Simulation summary

- r-BN (R3m), sheet, 3 layers: DFT-r2SCAN (remark: doubtful) conduction band minimum below the vacuum level 1.26 eV; vs measured: BN (cubic, F-43m): electron affinity -0.3 eV
- (11-20)-oriented AuCu₃ surface (R-3m), 8.1 Å film: DFT-PBEsol work function 4.77 eV
- ordered AlSe₀.₅S₀.₅ (Pmn2₁): DFT (LDA) (remark: doubtful: it includes the strain energy of another functional's geometry) enthalpy of formation -0.74 eV/atom
- (100)-oriented MoSi2-type Ti₂Pd surface, 7.7 Å film: DFT-PBEsol mean nearest-neighbour (NN) spacing 2.666 Å, distance between the top and bottom atomic planes of the slab 6.035 Å, minimum nearest-neighbour distance 2.637 Å
- (100)-oriented LaPd₂Sb₂ surface (P4/nmm), 7.0 Å film: DFT (LDA) theoretical bandgap 0.00 eV; vs measured: bulk LaPd2Sb2 (CaBe2Ge2 type, P4/nmm): band gap 0 eV (a metal, no gap)
- (101)-oriented tetragonal Ba122 surface (I4/mmm), 7.6 Å film: DFT-PBE (remark: doubtful) work function 3.15 eV; vs measured: BaFe2As2 (122-type iron arsenide, I4/mmm): work function 1.8 eV ((001) face, photoemission spectroscopy)
- MgZnSi2N4 (P21), S substituting for N (site 2 of 4), 1 in 16: PW91 theoretical width of the largest electronic gap close to E_F 3.032 eV, theoretical E_LUMO − E_HOMO 0.000 eV
- Ni3IrSi4 (Pm): DFT-PBEsol enthalpy of formation -0.63 eV/atom